Calculated properties

- In₂TlI₃, ultrathin sheet: HSE06 E_vac − E_CBM 2.39 eV
- ordered ZnS₀.₆Se₀.₄ (R3m, No. 160), (112̄0) facet, film 5.8 angstroms in thickness: PBEsol IP 6.01 eV
- ordered WS₁.₅Se₀.₅ (P3m1, No. 156): r2SCAN calculated largest Eg near the Fermi energy 0.948 eV, calculated E_gap (HOMO-LUMO) 0.948 eV
- lacunar spinel Ta₄GaSe₈: LAK (remark: doubtful) DOS near EF (about ±0.4 eV) 0.376 states/eV per atom
- WSTe (P6₃mc, No. 186), ultrathin sheet, 1 ML: r2SCAN+rVV10 (remark: doubtful) IP 4.51 eV
- HfCd₂GeO₆ (R3, No. 146): MACE-MPA-0+D3(BJ) (machine-learned potential) elastic modulus C44 82.92 GPa, maximum phonon frequency at Γ (simulation cell) 745.4 cm^-1, Poisson's ratio (Voigt–Reuss–Hill average) 0.290, longitudinal acoustic velocity (polycrystalline average) 5.870 km/s, polycrystalline shear wave velocity 3.191 km/s, θD^el 467.9 K
- zinc-blende AlP (F-43m), (110) surface, 7.7 Å film: revPBE+D3(BJ) (remark: doubtful: it includes the strain energy of another functional's geometry) γ_surf 1.29 J m⁻²
- orthorhombic CrB: PBEsol DOS near EF (about ±0.2 eV) 0.665 states/eV per atom, Fermi velocity averaged over the Fermi surface 3.416 10⁵ m/s
- ZrO₂ (P4₂/nmc, No. 137), (100) facet, film 7.2 angstroms in thickness: LDA IP 6.17 eV
- NiCoB₂ (Pmn2₁, No. 31): MACE-MPA-0 (machine-learned potential) softest optical mode frequency at q = 0 (negative if unstable) 161.5 cm^-1
- BiSbSeTe₂ (C2/m, No. 12), Br at the Te position (Br(Te)) (next to 1 Bi and 2 Sb), 25% Br-doped: r2SCAN+D3(BJ) a-axis lattice constant 19.96 Å, cell parameter along the b axis 4.500 Å, unit-cell parameter c 7.248 Å, ⟨dNN⟩ (dopant site, 3-fold coordination) 3.135 Å, change in cell volume per atom 0.788 %
- ordered TlSe₀.₅S₀.₅ (Ima2, No. 46): r2SCAN E_form -0.36 eV per atom
- rock-salt InN, (110) facet, film 9.9 angstroms in thickness: PBE+D3 (remark: doubtful: it includes the strain energy of another functional's geometry) γ_surf 1.82 J m⁻²
- TiAl4 (Immm), (001) surface, 7.0 Å film: CHGNet 0.3.0 (machine-learned potential) γ_surf 0.74 J m⁻²
- ordered Mg₀.₅Zn₀.₅Te₀.₈₇₅Se₀.₁₂₅ (Pm, No. 6): PBEsol hole effective mass mh* harmonically averaged over directions 0.307 m0
- CuNaO₂ (C2/m, No. 12): PBE calculated largest Eg near the Fermi energy 1.813 eV
- Ni₂Pd (P3̄m1, No. 164): PBE longitudinal acoustic velocity (polycrystalline average) 5.350 km/s, polycrystalline shear wave velocity 2.778 km/s, θD^el 397.9 K
- Ag₅PS₄Cl₂ (Amm2, No. 38), Sb at the S position (Sb(S)) (4-fold site), on 1 of 12 sublattice sites: PBEsol a-axis lattice constant 7.404 Å, cell parameter along the b axis 10.72 Å, unit-cell parameter c 6.375 Å, avg. dopant–NN distance 2.474 Å, change in cell volume per atom 2.740 %
- A-La₂O₃: PET-OMat-S (machine-learned potential) V/N 16.6 Å^3/atom [experimental value: La2O3 (Ia-3): volume 18.62 Å³/atom (diffraction)]
- rock-salt PbTe (Fm-3m), neutral Pb vacancy, 32-atom cell, Te-rich: PBE ΔEf 1.37 eV
- Pb₃S₂Se (P3̄m1, No. 164): PET-OMat-S (machine-learned potential) E_form -0.55 eV per atom
- wurtzite AlAs, (101̄0) facet, film 6.9 angstroms in thickness: SevenNet-0+D3(BJ) (machine-learned potential) γ_surf 0.74 J m⁻²
- L12 AuAg₃: WC DOS near EF (about ±0.4 eV) 0.264 states/eV per atom, Voigt–Reuss–Hill shear modulus 36.47 GPa, VRH Young's modulus 100.7 GPa, mixing enthalpy (reference states: Au and Ag, both in space group Fm3̄m) -42.23 meV atom⁻¹
- tetragonal GeO₂, (001) facet, film 4.4 angstroms in thickness: PBE+D3 IP 6.94 eV